Formula & Symmetry & Case & Method & Remark & Result & experimental value \\
\hline
GaS & - & 2D sheet & CHGNet 0.3.0 (machine-learned potential) & - & lowest Γ-point phonon frequency excluding acoustic modes (imaginary reported as negative) 38.66 cm-1 & - \\
CoPdCu & P3m1 & - & MACE-MPA-0 (machine-learned potential) & - & elastic stiffness constant C44 58.06 GPa; Poisson's ratio (Hill) 0.323; aggregate compressional wave velocity VP 5.054 km/s; transverse sound velocity vt of the polycrystalline aggregate 2.585 km/s; Debye temperature from elastic wave velocities 365.9 K & - \\
InAl2GaO6 & Cm & - & GGA-PBE & - & average electron effective mass 0.29 m_0 & - \\
ordered PbS0.25Se0.375Te0.375 & Pmm2, orthorhombic & +2% uniaxial strain parallel to [001] & r2SCAN+rVV10 & - & theoretical lowest direct bandgap 0.904 eV & - \\
cubic V3Si & - & - & TPSS & - & theoretical bandgap 0.00 eV & band gap 0 eV (a metal, no gap) \\
NiCo7Fe8 & P4/mmm, tetragonal & - & EAM (force field) & - & G_VRH 64.81 GPa; Young's modulus (Voigt–Reuss–Hill average) 173.5 GPa; elastic stiffness constant C11 209.9 GPa; elastic stiffness constant C12 164.0 GPa; elastic stiffness constant C13 164.0 GPa; elastic stiffness constant C33 209.7 GPa & - \\
In4C2Sn & R3m, rhombohedral & +4.5% biaxial (0001) strain at constant perpendicular cell length & vdW-DF-C09 & - & theoretical bandgap 0.00 eV & - \\
Fe2LaBaO6 & Fm-3m, cubic & -2% uniaxial strain parallel to [111] & GGA-PBEsol & - & mean density of states in a window of roughly ±0.2 eV centred on EF 0.337 states/eV per atom; spin polarisation near the Fermi level -46.90 %; maximum site-projected spin moment 2.719 μB; strain energy per atom 4.181 meV atom⁻¹; tension-positive uniaxial stress -5.655 GPa & - \\
ordered BaZr0.5Ti0.5O3 & P4/mmm, tetragonal & [110] axis strained by +3%, remaining dimensions unchanged & GGA-PBEsol & doubtful & average electron effective mass 0.69 m_0 & - \\
IrLaGe & I41md, tetragonal & -1.6% uniaxial strain parallel to [001] & r2SCAN meta-GGA & - & mean density of states in a window of roughly ±0.2 eV centred on EF 0.418 states/eV per atom; strain energy per atom 2.185 meV atom⁻¹; tension-positive uniaxial stress -2.041 GPa & - \\
Ga2SeTe2 & R-3m, rhombohedral & - & TPSS & - & theoretical bandgap 0.00 eV & Ga2SeTe2 (defect zincblende with ordered vacancy planes, F-43m): band gap 1.22 eV (optical transmission and reflectance) \\
Li2SbPO6 & R-3 & - & vdW-DF-C09 & - & theoretical bandgap 1.95 eV & - \\